Benchmark for ErCoSn (Pnma)

Volume. Calculations give 20.4 Å³/atom with DFT-r2SCAN and 19.65 Å³/atom with DFT-PBE. In the lab it is 19.81 Å³/atom (diffraction).